First-principles data

BN (Fmm2), -1.5% biaxial strain in the (010) plane; HSE06@PBE; theoretical smallest direct gap 6.035 eV [experiment: BN (hexagonal (layered), P63/mmc): smallest direct gap = 6.42 eV (film, 300 K, photocurrent excitation spectroscopy)]
ordered Sc$_{0.5}$In$_{0.5}$N (R3m), at 2.5 GPa; GGA-PBEsol; lowest optical phonon at the zone centre (negative if imaginary) 103.9 cm⁻¹; mean lattice thermal conductivity at 300 K 62.66 W/(m K); lattice thermal conductivity across the c axis at 300 K 74.83 W/(m K); lattice thermal conductivity along the c axis at 300 K 38.30 W/(m K); mean lattice thermal conductivity at 300 K with a single isotope of each element 62.96 W/(m K)
K2NiF4-type Ba$_{2}$SnO$_{4}$, +0.8% [001] uniaxial strain; GGA-PBEsol; volume 16.3 Å³ per atom [experiment: unstrained Ba2SnO4 (I4/mmm): volume = 16.17 Å³/atom (diffraction)]
TiTa2Al (P4/mmm); GGA-PBE; density of states within about 0.2 eV of the Fermi level 1.138 states/eV per atom; mean Fermi velocity 2.785 10⁵ m/s